DFT results

Compound	Symmetry	System	experiment	Theory	Result
Sr4Ir3C5	C2/m, no. 12	-	-	DFT-r2SCAN	volume 19 Å3/atom
wurtzite cadmium(II) oxide	-	-	CdO (Fm-3m): smallest direct gap 2.3 eV (approximate)	DFT-HSE06	calculated minimum vertical gap between the valence and conduction bands 1.11 eV
Sr3Au4Sn4	Immm, no. 71	-	-	DFT-r2SCAN	formation enthalpy -0.6 eV atom⁻¹
ZrMo7	Im-3m	-	-	DFT-r2SCAN	ρph(300 K) along the best-conducting direction (r2SCAN, SOC-corrected where applicable) 6.19 μΩ·cm
B2 MnZn	Pm-3m	j: 0.45, double counting: fixed, bands: r2scan, kelvin: 600	-	r²SCAN+DMFT at 600 K with J = 0.45 eV and a fixed double counting, paramagnetic, with an assumed rate for phonons	paramagnetic ρ_DMFT(600 K) 157 μΩ·cm; thermopower S (DMFT, PM phase, 600 K) -5 μV/K
TiVC	I-42d, no. 122	-	-	DFT-r2SCAN	magnetization M 0.0 Bohr magnetons per atom
Rb3BP2	C2/c, no. 15	-	-	DFT-r2SCAN	shear modulus G 8 GPa; Young's modulus 22 GPa
SrIn2O4	P21/c	-	SrIn2O4 (Pnma): volume 13.10 Å³/atom (diffraction)	DFT-r2SCAN	volume 15 Å3/atom
TaGa2	Pnma, no. 62	-	-	the Boltzmann equation for a metal (r²SCAN, scaled by Ziman's formula, with PBEsol's spin-orbit correction)	r2SCAN Ziman electron-phonon resistivity at 77 K, SOC-corrected where applicable 8.09 μΩ·cm
HfSiTe	P4/nmm	-	-	r²SCAN, from the optical spectrum	Drude plasma frequency 3.37 eV
SrGaAsO	P6_3mc, no. 186	wavelength: 589	-	DFT-HSE06	index of refraction at λ = 589 nm (HSE06) 2.91; optical birefringence at a wavelength of 589 nm based on the HSE06 electronic structure 0.881
trirutile magnesium antimonate	-	-	density 5.7 g/cm³ (bystromite, natural mineral)	DFT-r2SCAN	D_calc 5.99 g cm⁻³; energy relative to the most stable decomposition products -139 meV/atom; atomisation energy per atom 4.60 eV atom⁻¹
orthorhombic perovskite scandium aluminate	-	-	-	r²SCAN0	magnetization M 0.0 Bohr magnetons per atom
monoclinic lutetia	-	-	-	DFT-HSE06	magnetization M 0.0 Bohr magnetons per atom
Cu2SiTe2Se	Cmc2_1, no. 36	-	-	Boltzmann equation in r²SCAN	fractional contribution of intermode tunnelling to κph at T = 300 K from the phonon Boltzmann equation in r2SCAN 1.92 %; max/min LTC anisotropy at 300 K (DFT-r2SCAN + BTE) 1.06; smallest eigenvalue of the κL tensor at 300 K (r2SCAN-BTE) 4.84 W/m-K; mean ratio of phonon line width to phonon frequency at 300 K (DFT-BTE, r2SCAN) 1.50 %; orientationally averaged κ_lat at 300 K from r2SCAN 4.96 W/m-K
In3Se2	R-3m, no. 166	-	-	DFT-r2SCAN	root mean square Fermi velocity 5.38 10⁵ m/s; a-axis plasma frequency 3.06 eV; ωp,b 3.06 eV; intraband plasma frequency for c-axis polarisation 2.27 eV